| Compound | Space group | Case | lab value | Method | Result |
|---|---|---|---|---|---|
| Fe2Co3Ni3 | Pmmm | +1.5% biaxial strain in the (001) plane | - | DFT (PBE) | net spin moment 1.5 μ_B/atom |
| I4LiNa3 | P-43m | - | - | DFT (PBE) | total (electronic + ionic) dielectric constant 5 |
| NSb3Te3 | P-62m | - | - | DFT-LDA | calculated E_gap 0.0 eV |
| K4S4Sn | P-43m | +1.5% equibiaxial strain in (001), other strain components zero | - | DFT (PBE) | electron effective mass m* 0.41 m0 |
| WS3 | Pm-3m | +4.5% biaxial strain in the (001) plane | - | optB88-vdW | cell volume per atom 28 Å³/atom |
| Al3As3GaSb | Pmm2 | - | - | GFN1-xTB (tight binding) | cell volume per atom 23 Å³/atom |
| AlGaNP | R3m | - | - | PET-OMat-S (machine-learned potential) | elastic stiffness coefficient c44 53.68 GPa; VRH Poisson's ratio 0.268; estimated Vickers hardness (empirical correlation) 8.105 GPa; aggregate compressional wave velocity VP 6.773 km s⁻¹; vt (polycrystal) 3.813 km s⁻¹; Debye temperature (elastic) 501.9 K |
| C15 HfNi2 | Fd-3m | - | - | DFT (PBEsol) | lowest zone-centre optic mode frequency (negative when imaginary) 88.51 1/cm |
| GeSiTi2 | Pmmm | - | - | DFT (PBE) | lowest zone-centre optic mode frequency (negative when imaginary) 81.08 1/cm |
| ZrPtS4 | - | sheet | - | SCAN | EA 5.1 eV |
| V5MoN6 | P-6m2 | - | - | DFT (r2SCAN) | average DOS within approximately ±0.4 eV of the Fermi level 0.221 states/eV per atom |
| Ge3N8Si3 | Pm | (001)-plane biaxial strain: -2% | - | mBJ | calculated Eg (direct) 4.453 eV |
| PtHg2 | P4/mmm | +3% uniaxial strain along [110] | unstrained PtHg2 (P4/mmm): volume = 21.33 Å³/atom (diffraction) | PET-MAD-S 1.6 (machine-learned potential) | cell volume per atom 22 Å³/atom |
| perovskite cesium calcium fluoride | - | - | - | DFT (PBEsol) | cell volume per atom 18 Å³/atom |
| HfN3TaZr | P3m1 | - | - | SCAN | average DOS within approximately ±0.2 eV of the Fermi level 0.341 states/eV per atom |
| orthorhombic platinum monogermanide | - | - | volume = 16.08 Å³/atom (diffraction) | SevenNet-0 (machine-learned potential) | cell volume per atom 17 Å³/atom |